Computed values

Calculations on SiC: 4H-SiC with 1 O added, and 2 C and 1 Si removed, in charge state +2, structure adda8d with our DFT code (PBEsol) yield an energy from the start of -2.46 eV.
Calculations on CsAcO2 in P-3m1 with r2SCAN+rVV10 yield a magnetic moment of 0.00 μB per atom.
With r2SCAN, we obtain for the (0001) facet of Ni3Sb2Se2 in P-3m1, trigonal (NM calculation) a surface energy of 0.09 J/m².
With r2SCAN, we obtain for LuAcIr in I4/mmm, tetragonal a volume of 26.7 Å³ per atom.
Calculations on the (100) facet of Hf2Ga3 in Fdd2, orthorhombic with r2SCAN yield a work function of 3.96 eV.
With r2SCAN, we obtain for U2Co6Al19 in C2/m, monoclinic a density of 5.44 g/cm³, an energy above competing phases of -8 meV/atom, a cohesive energy of 4.38 eV/atom and a states at Fermi level of 0.35 per eV per atom.
Calculations on D03 LaMg3 with r2SCAN+rVV10 yield a formation energy of -0.15 eV per atom. Experimentally, it has a formation enthalpy of -51.7 kJ/mol, or -0.134 eV/atom (DO3).
Calculations on scheelite-type BaWO4 with r2SCAN yield a hole self-trapping energy of 0.70 eV and a depth of the self-trapped hole's level of 2.45 eV.
Calculations on ZnAl2Rh2O7 in P63mc, hexagonal with TASK yield a calculated excess of the least direct gap over the band gap in TASK of 0.24 eV.
With r2SCAN, we obtain for Ba4CuGaSi2 in Cm, monoclinic a magnetic moment of 0.00 μB per atom.
With our DFT code (PBEsol), we obtain for HfO2: polar orthorhombic HfO2 with 1 O, 1 Si, 1 Y and 1 H added, and 2 Hf removed, in charge state −2, structure 939d93 an energy from the start of -0.91 eV.
With PBE, we obtain for the (10-10) facet of WC-type ZrTe a surface energy of 1.19 J/m².
Calculations on the (001) facet of Pd3ThSe4 in P42/mmc, tetragonal with r2SCAN+rVV10 yield a surface energy of 0.99 J/m².
Calculations on SrCdSiS4 in Ama2 with r2SCAN yield a density of 3.50 g/cm³, an energy above competing phases of -17 meV/atom and a cohesive energy of 4.09 eV/atom. Experimentally, SrCdSiS4 (orthorhombic) has a density of 3.559 g/cm³ (single crystal, calculated from X-ray cell).
Calculations on the Cl–Si(O)(O)–O–Si–NH2 surface dimer (ε = +0.5%) with Quantum ESPRESSO (PBE, equivalent core) yield a O 1s shift of 0.00 eV and a Si 2p shift of the right atom of 1.64 eV.
Calculations on L12 LaPb3 in Pm-3m with PBE yield a formation energy of -0.44 eV per atom. As measured, it has a formation enthalpy of -229.3 kJ/mol (300 K, direct isoperibol calorimetry).
With PBE, we obtain for La2Fe in P42/mnm, tetragonal a density of 6.26 g/cm³, an energy above competing phases of 142 meV/atom, a cohesive energy of 4.32 eV/atom and a states at Fermi level of 0.63 per eV per atom.
Calculations on the defect formed by adding 2 C and 1 F to silicon (geometry 683583) with our DFT code (PBEsol) yield an energy from the start of -1.62 eV.
Calculations on TlPbErO3 in Pnma, orthorhombic with r2SCAN yield a density of 9.70 g/cm³.
With HSE06, we obtain for TiSnF6 in P-1, triclinic a calculated band gap of 3.84 eV.
Calculations on the (10-10) facet of ε-Fe2N-type W2C with r2SCAN yield a work function of 4.23 eV. When W2C (phase not stated) is measured, the work function is 4.58 eV (thermionic emission).
Calculations on SrAlB3O7 in Cmme with r2SCAN yield a volume of 8.8 Å³ per atom.
Calculations on the (001) facet of TbFe2Si2 in I4/mmm, tetragonal with r2SCAN yield a work function of 2.48 eV.
With DD-r2SCANH with spin-orbit coupling, we obtain for RbAlW2O8 in P-3m1, trigonal a calculated band gap of 8.38 eV.
With r2SCAN, we obtain for Sc2O2Se in P63/mmc, hexagonal a density of 4.66 g/cm³, an energy above competing phases of 0 meV/atom and a cohesive energy of 6.48 eV/atom.
With r2SCAN+U, we obtain for layered LiCrO2 in R-3m, rhombohedral a density of 4.33 g/cm³ and an energy above competing phases of -139 meV/atom.
Calculations on MoTe2 doped to 10^16.48 cm⁻³ with zirconium and grown at 800 °C with the anion chemical potential a fraction 0.35 of the way from the anion-poor to the anion-rich limit with HSE06 with PBEsol spin-orbit shift yield an acceptor level of 0.131 eV.
With r2SCAN, we obtain for Na2PO3 in C2/m, monoclinic a density of 2.65 g/cm³, an energy above competing phases of 33 meV/atom and a cohesive energy of 4.63 eV/atom.
Calculations on Er3Pt2 in C2/m, monoclinic with r2SCAN yield a volume of 23.6 Å³ per atom.
Calculations on the (30-1) facet of AcPt2Si2 in C2/m, monoclinic with r2SCAN yield a work function of 3.68 eV.
With an independent-particle absorption spectrum (r2SCAN, shifted to HSE06's gap), we obtain for MgB2H2F6 in P-3, trigonal (gap: HSE06, wavelength: 589, thickness: 500) a calculated height of the onset of absorption above the band gap of 0.29 eV, a spread of the onset of absorption between polarisations of 0.41 eV, an absorption coefficient at 589 nm of 0.00 per μm, a limiting solar efficiency of a film 500 nm thick of 0.0 %, a refractive index at 589 nm of 1.35 and a birefringence at 589 nm of 0.005.
With r2SCAN, we obtain for CaMg2F6 in P-31m, trigonal a volume of 12.4 Å³ per atom.